Simulation summary

According to PBEsol, Cs3GaCl6 in Fm-3m has a calculated Eg (direct) of 3.723 eV.

At the rev-vdW-DF2 level, Nb2W2Se5Te3 in P3m1 (+0.5% biaxial strain in the (0001) plane) shows a strain component in the direction normal to (0001) of -0.114 %.

According to PBE+D3(BJ), K2CaH2Cl2 in P4/mmm (remark: without LO-TO splitting) has a highest-frequency Γ mode without LO–TO splitting of 1229 cm⁻¹.

According to PBE, a sheet of BiSbI6 (+2% uniaxial strain along a shortest lattice vector) has a conduction band minimum below the vacuum level of 4.07 eV.

According to PBEsol, MgNi4O8 in R-3m has a density of 4.870 g/cm3, an average nearest-neighbor distance ⟨dNN⟩ of 1.898 Å, a lattice constant a of 5.679 Å, a c-axis lattice parameter of 14.18 Å and a mean distance between the nickel site and the 6 closest atoms of 1.911 Å.

According to PBE+D3(BJ), CuPt-ordered InGaSb2 in R3m has an elastic modulus C44 of 21.13 GPa, a νH of 0.276, a Vickers hardness HV from an empirical formula of 3.524 GPa, an aggregate compressional wave velocity VP of 3.703 km/s, a transverse elastic wave velocity in the polycrystal of 2.061 km/s and a θD^el of 214.5 K.

According to PBE, monoclinic BaBiO3 in C2/m (+0.5% uniaxial strain along [010]) (remark: doubtful: the gap is so narrow that the bands may be crossed or inverted) has a calculated Eg (direct) of 0.878 eV.

At the LDA level, Ga3AlN2AsP in Cm ((010) plane strained biaxially by -1.5%) shows a density of states N(E) averaged over approximately EF ± 0.2 eV of 0.086 states/eV per atom, a strain energy of 4.776 meV per atom and a mean in-plane stress (negative in compression) of -3.442 GPa.

According to PBEsol, TlSe-type TlInS2 has a cell volume per atom of 24.6 Å³/atom. When TlInS2 (P63/mmc) is measured, the volume is 23.43 Å³/atom (diffraction).

At the MACE-MPA-0 (machine-learned potential) level, Cr3FeO6 in R3 shows a Hill-averaged shear modulus GH of 78.85 GPa, a Hill-averaged Young's modulus of 198.1 GPa, an elastic modulus C11 of 238.7 GPa, an elastic modulus C12 of 87.45 GPa, an elastic modulus C13 of 85.36 GPa and an elastic modulus C33 of 223.7 GPa.

At the PBEsol level, TlPbBr3 in Pm-3m (remark: without LO-TO splitting) shows a highest-frequency Γ mode without LO–TO splitting of 110 cm⁻¹.

At the vdW-DF2 level, Co7PtPd6 in P4/mmm (at 12 GPa) shows a density of states N(E) averaged over approximately EF ± 0.4 eV of 1.125 states/eV per atom, a DOS spin polarization near EF of -72.76 % and a largest atomic spin magnetic moment of 1.784 μB.

According to r²SCAN, wurtzite GaAs in P63mc has a calculated band gap of 0.97 eV. As measured, GaAs (sphalerite, F-43m) has a band gap of 1.42 eV (298 K).

At the PET-OMAD-S (machine-learned potential) level, ZnSiO3 in Imm2 (-3% uniaxial strain along [010]) shows a cell volume per atom of 8.6 Å³/atom. Experimentally, unstrained ZnSiO3 (C2/c) has a volume of 11.05 Å³/atom (diffraction).

According to GFN1-xTB (tight binding), SnSi4C3Ge2 in R3m has a cell volume per atom of 15.6 Å³/atom.

According to WC, Al2GaP2As in P3m1 has a calculated band gap of 1.38 eV.